Crystal & Space group & System & Functional & Cell volume per atom [Å³ per atom] & experiment \\
\hline
orthorhombic TaGd$_{3}$O$_{4}$N$_{2}$ & #36 & - & HSE06 & 14.7 & - \\
monoclinic ZnHf$_{4}$C$_{3}$Br & #11 & - & r2SCAN & 15.5 & - \\
K5In4Br9 & I4/mmm & - & r²SCAN+rVV10 & 35.0 & - \\
tetragonal MoNbTi & #107 & - & r2SCAN & 16.7 & - \\
orthorhombic VCuCs$_{2}$Te$_{4}$ & #70 & - & r²SCAN+rVV10 & 37.2 & - \\
cubic In$_{4}$Ag$_{27}$Ni & #221 & - & r2SCAN & 17.6 & - \\
tetragonal SnPd$_{4}$ & #87 & - & r2SCAN & 15.8 & - \\
tetragonal SnCaAs$_{2}$ & #122 & - & r2SCAN & 29.8 & - \\
TaZn2Ga & P4/mmm & - & r2SCAN & 14.8 & - \\
rhombohedral Mn$_{14}$Mg$_{13}$O$_{42}$ & #148 & - & r²SCAN+U & 9.8 & - \\
monoclinic Nb$_{21}$ZrS$_{36}$F$_{7}$ & #8 & spin-paired calculation & r²SCAN+rVV10 & 24.4 & - \\
cubic Ga$_{12}$PdLa$_{4}$ & #229 & - & r2SCAN & 20.7 & - \\
TbPt3H & R3m & - & r2SCAN & 14.6 & - \\
FeBe & P4/mmm & - & r2SCAN & 9.6 & - \\
orthorhombic V$_{3}$BiO$_{9}$ & #20 & - & r²SCAN+rVV10 & 14.9 & - \\
orthorhombic Pd$_{2}$Ni$_{13}$Ta$_{5}$ & #59 & - & r2SCAN & 12.5 & - \\
rhombohedral Bi$_{4}$Ca$_{12}$K$_{3}$Se$_{3}$Br$_{9}$ & #155 & - & r2SCAN & 31.7 & - \\
orthorhombic Ni$_{23}$Ge$_{6}$Se$_{4}$ & #21 & - & r2SCAN & 12.5 & - \\
Tl2WO6 & Pbcn & - & r2SCAN & 13.1 & - \\
rhombohedral HgBaO$_{2}$ & #166 & - & r2SCAN & 23.8 & HgBaO2 (P6322): volume 20.59 Å³/atom (diffraction) \\
monoclinic ordered K$_{0.25}$Na$_{0.75}$GaTe$_{2}$ & #3 & - & r²SCAN+rVV10 & 32.3 & - \\
cubic SnMg$_{7}$Te$_{8}$ & #216 & - & r2SCAN & 35.2 & - \\
Tl2InAlP4 & I-4 & - & r²SCAN+rVV10 & 24.8 & - \\
orthorhombic Al$_{4}$Sc$_{6}$N$_{3}$ & #63 & - & r2SCAN & 15.5 & - \\
chalcopyrite BeSiN2 & I-42d & - & HSE06 & 8.3 & BeSiN2 (Pna21): volume 8.36 Å³/atom (diffraction) \\
rhombohedral Be$_{3}$HgBr$_{6}$ & #148 & - & r²SCAN+rVV10 & 28.2 & - \\
monoclinic Au$_{3}$Pt$_{5}$NiMg & #12 & - & r2SCAN & 15.6 & - \\
BiScSe3 & Pnma & - & r²SCAN+rVV10 & 26.5 & - \\
orthorhombic Co$_{2}$ZrScSi$_{2}$ & #26 & - & r2SCAN & 14.7 & - \\
monoclinic MgLiNaSiTe$_{4}$ & #7 & - & HSE06 & 33.0 & - \\
monoclinic ordered Mg$_{0.5}$Cd$_{0.5}$As$_{2}$ & #7 & - & r2SCAN & 27.2 & - \\
Mg4Se3S & Cmmm & - & r²SCAN+rVV10 & 19.5 & - \\